Ag2TaPO6 [P-1] by GGA-PBEsol -> volume 13.6 Å³/atom
AgAl3As2Te2 [P-4m2, no. 115], biaxially strained by +1.6% in the (100) plane by DD-RSH-CAM -> computed band gap 1.55 eV
potassium lutetium oxide KLuO2 [P63/mmc, no. 194] by GGA-PBEsol -> energy of formation -2.84 eV/atom
Cu2SiS3 [Imm2] by BEEF-vdW -> volume 18.2 Å³/atom
vanadium selenide V2Se [P4/nmm, no. 129], lattice parameters set to Ta2Se values by rVV10 (remark: without LO-TO splitting) -> top optical phonon 305 cm-1
ZnAl3 intermetallic [C2/m, no. 12] by HSE06 hybrid DFT -> lowest optical phonon at the zone centre (negative if imaginary) 95.08 cm⁻¹
YPd2AgGa2 intermetallic [P-3m1, no. 164] by PET-OMat-S (machine-learned potential) -> elastic constant C44 30.66 GPa, Poisson's ratio (Hill average) 0.358, longitudinal speed of sound in a polycrystal 4.060 km/s, transverse speed of sound in a polycrystal 1.909 km/s, elastic Debye temperature 243.0 K
strontium manganese tungsten oxide Sr2MnWO6 [I4/m, no. 87] by PBE0-1/3 (remark: not the ground state) -> largest spin moment on one atom 4.574 μB; vs experiment: Sr2MnWO6 (P21/c): ordered moment 4.54 μB (for Mn, 2.4 K, neutron powder diffraction)
potassium platinum sulfide K2PtS2 [Immm, no. 71], biaxially strained by +3% in the (010) plane by r2SCAN meta-GGA -> lattice constant a 3.725 Å, lattice constant b 6.962 Å, lattice constant c 9.684 Å, density 4.461 g/cm³, mean distance to the nearest neighbour 2.757 Å, shortest distance from K to its first shell of neighbours 3.298 Å; vs experiment: K2PtS2 (Immm): a = 3.59, b = 7.08, c = 9.37 Å (diffraction, on the paper's own axes)
In2Al5P3As4 [R3m, no. 160] by DFT-LDA (remark: doubtful: it includes the strain energy of another functional's geometry) -> energy of formation -0.42 eV/atom
calcium copper platinum silicide CaCuPtSi2 [I-4m2, no. 119] by HSE06 hybrid DFT -> density of states within about 0.2 eV of the Fermi level 0.349 states/eV per atom
HfZr3O8 [P1] by HSE06+BSE -> binding energy of the lowest direct exciton 0.534 eV, energy of the lowest bright exciton 5.234 eV, refractive index at 589 nm with excitons 2.321
Ca4Si2SeS7 [Pm] by r2SCAN+D3(BJ) -> mean electronic relative permittivity 4.736, long-wavelength refractive index (mean over directions) 2.176
Ti3PtZn2 intermetallic [P-3m1, no. 164] by r2SCAN meta-GGA -> volume 15.4 Å³/atom
SiBr2Cl [C2/m, no. 12] by GLLB-SC -> computed band gap 6.86 eV
sodium lanthanum bismuth sulfide Na2LaBiS4 [P2/m, no. 10], uniaxial strain ε = +1% along [100] by r2SCAN meta-GGA -> volume 24.9 Å³/atom